DFT results

## SnZnSe2, sheet
HSE03 results
remark: doubtful
ionization energy: 6.61 eV

## HfSeTe, sheet
PBE+D3(BJ) results
lattice constant a: 3.817 Å
mean distance to the nearest neighbour: 2.740 Å
height between the outermost atoms: 3.368 Å

## Nb2Mo2W2IrPt (P1), m/n superlattice, m = 2, n = 2
DFT (LDA) results
density of states within about 0.4 eV of the Fermi level: 1.014 states/eV per atom

## Cd2PCl, atomically thin sheet
r2SCAN+D3(BJ) results
remark: doubtful: it includes the strain energy of another functional's geometry
formation energy: -0.40 eV per atom

## ZrTe2, atomically thin sheet, bilayer, 180° twist, Te on top of Te
PBE+D3(BJ) results
work function: 4.85 eV

## MgZnPI (Pm), m/n superlattice, m = 3, n = 3
DFT-PBEsol results
volume: 27.4 Å³ per atom

## NbWRe2P4 (Pmm2), 2 + 2 superlattice
PET-OMAD-S (machine-learned potential) results
volume: 14.3 Å³ per atom

## Ba2ZrTiO6 (Pmm2)
LAK results
remark: doubtful: it includes the strain energy of another functional's geometry
formation energy: -3.55 eV per atom

## ScInN2 (P3m1), m/n superlattice, m = 4, n = 4
DFT-PBEsol results
remark: doubtful
hole mass (harmonic mean over directions): 1.265 m_e

## hexagonal diamond Si (P63/mmc)
DFT-PBEsol results
calculated band gap: 0.30 eV
experiment: band gap 1.2 eV (4-layer polytype, optical transmission)

## CdZnSe2 (P-4m2)
revPBE results
electron effective mass: 0.08 electron masses

## AgCuPdSn (Pmn21)
AM05 results
formation energy: -0.17 eV per atom